Cu₂MgGeTe₄ (space group I4̄) by HSE06 hybrid DFT => calculated VBM–CBM gap 0.67 eV
Sc₂TiVO₆ (space group R3) by MACE-MPA-0 (machine-learned potential) (remark: not the ground state) => lowest optical phonon frequency at Γ (imaginary shown as negative) 179.5 1/cm
Rb₂LiCdF₆ (space group Fm3̄m) by r2SCAN meta-GGA => cell parameter a 8.395 Å, ρ 4.538 g/cm3, average nearest-neighbor distance ⟨dNN⟩ 2.241 Å, shortest Rb nearest-neighbour distance 2.969 Å, longest Rb bond length in the first coordination shell 2.969 Å
Sb₂OS₂ (antimony oxysulfide) (space group C2/m) by r²SCAN+D4 => electron band mass 0.41 m_e
MgCd₂Te₃ (space group Cc), uniaxial strain ε = +0.5% along [010] by EV93 => electron band mass 0.15 m_e
cristobalite-type germanium oxide (space group P4₁2₁2) by HSE06 hybrid DFT => calculated VBM–CBM gap 5.55 eV; vs lab value: GeO2 (rutile, P42/mnm): band gap 4.6 eV
SrLa₂Pd₉ (space group R3̄m), under 4 GPa by PET-MAD-S 1.6 (machine-learned potential) => atomic volume 18.7 Å^3/atom
Ti3Pd3Ge2Si (space group Imm2) by PBEsol+DMFT => long-time d-shell moment in the paramagnet (maximum over sites) 0.042 μ_B, max. d-shell μ_inst 1.606 μ_B
Zr₃AlO (space group Cmcm), (001) biaxial strain, ε = +1.5% by r2SCAN meta-GGA => atomic volume 17.6 Å^3/atom
HgGa2Te2Se2 (space group P1) by r2SCAN meta-GGA => atomic volume 29.5 Å^3/atom
NbWAl₁₀ (space group P312) by HSE06 hybrid DFT => atomic volume 15.6 Å^3/atom
CdIn₂S₄ (cadmium thioindate) (space group R3̄m) by r²SCAN+D3(BJ) => calculated direct band gap 1.350 eV; vs lab value: CdIn2S4 (spinel, Fd-3m): smallest direct gap 2.62 eV (300 K, allowed transition, optical)
SnPb2TeO4Br2 (space group Amm2) by HSE06 hybrid DFT => calculated VBM–CBM gap 2.26 eV
KCdGeO₃F (space group P6̄m2), lattice parameters set to KSrGeO₃F values by LAK (remark: doubtful) => directionally averaged hole effective mass (harmonic mean) 3.277 m_e
KInC₂O₆ (space group R3̄) by mBEEF => calculated VBM–CBM gap 4.20 eV
MgGaAlS₃Se (space group Cm) by SCAN (remark: doubtful: it includes the strain energy of another functional's geometry) => heat of formation -1.16 eV atom⁻¹
SrPdSn₂ (space group Cmcm) by r²SCAN+SOC => heat of formation -0.72 eV atom⁻¹
Cu₂ZnSnS₄ (copper zinc tin sulphide) (space group Ama2) by PET-MAD-S 1.6 (machine-learned potential) => heat of formation -0.51 eV atom⁻¹; vs lab value: Cu2ZnSnS4 (I-4): formation enthalpy -468 kJ/mol (at 298 K, by reaction calorimetry from simple sulphides)
CaZrO3 (space group Amm2) by r2SCAN meta-GGA => electron band mass 1.08 m_e
ordered In₀.₂₅Al₀.₇₅P (space group Amm2), (100) biaxial strain, ε = +1% by WC => calculated VBM–CBM gap 1.21 eV
orthorhombic barium indium oxide, uniaxial strain ε = -1% along [010] by DFT-LDA => calculated VBM–CBM gap 0.90 eV; vs lab value: Ba2In2O5 (Ima2): optical gap 2.94 eV (at an unstated temperature, by diffuse reflectance spectroscopy, on a polycrystal)
Ge₂BiNbO₆ (space group R3), lattice parameters set to Sn₂BiNbO₆ values by rev-vdW-DF2 => electron band mass 3.51 m_e
Ta₂V₄FeIr (space group Pm) by r2SCAN meta-GGA => cell parameter a 4.848 Å, b lattice parameter 4.806 Å, cell length c 4.873 Å, ρ 11.90 g/cm3, average nearest-neighbor distance ⟨dNN⟩ 2.461 Å, conventional unit cell angle β 90.12 deg
Cu2SnP2 (space group P-3m1) by PET-MAD-S 1.6 (machine-learned potential) => atomic volume 16.6 Å^3/atom
MnMoF₆ (space group P6₃/mmc) by HSE06 hybrid DFT => maximum spin magnetic moment on a single atom 4.750 μ_B
Li₂HgGeS₃Se (space group Cm) by DFT (PBEsol) => lowest optical phonon frequency at Γ (imaginary shown as negative) 45.87 1/cm
kesterite CdCu₂GeSe₄ (space group I4̄) by N12-SX => absorption edge at α = 10 μm⁻¹ 1.792 eV, R(589 nm) 37.11 %, index of refraction at 589 nm 3.677, optical constant k at λ = 589 nm 1.229, index of refraction at 193 nm 2.632, optical constant k at λ = 193 nm 1.782
Ag2GaBSe4 (space group I-42m) by r2SCAN meta-GGA (remark: doubtful: it includes the strain energy of another functional's geometry) => energy difference ΔE with respect to the I4̄ ordered configuration 67.03 meV per atom
Hf₂Rh (space group I4/mmm) by rSCAN (remark: doubtful: it includes the strain energy of another functional's geometry) => heat of formation -0.66 eV atom⁻¹; vs lab value: Hf2Rh (Fd-3m): formation enthalpy -201 kJ/mol, or -0.693 eV per atom (give or take 0.016)
Si₃GeSn₂ (space group P3m1), (0001) biaxial strain, ε = -3% by r2SCAN meta-GGA => lattice strain perpendicular to the (0001) planes 1.197 %
Gd₆Pd₇Cd (space group R3̄) by PBE+U => cell parameter a 13.45 Å, cell length c 5.931 Å
V₂MoSn (space group Ama2), (010) biaxial strain, ε = +0.75% by r2SCAN meta-GGA => E_strained − E_unstrained 1.518 meV per atom, mean biaxial stress (tension positive) 2.194 GPa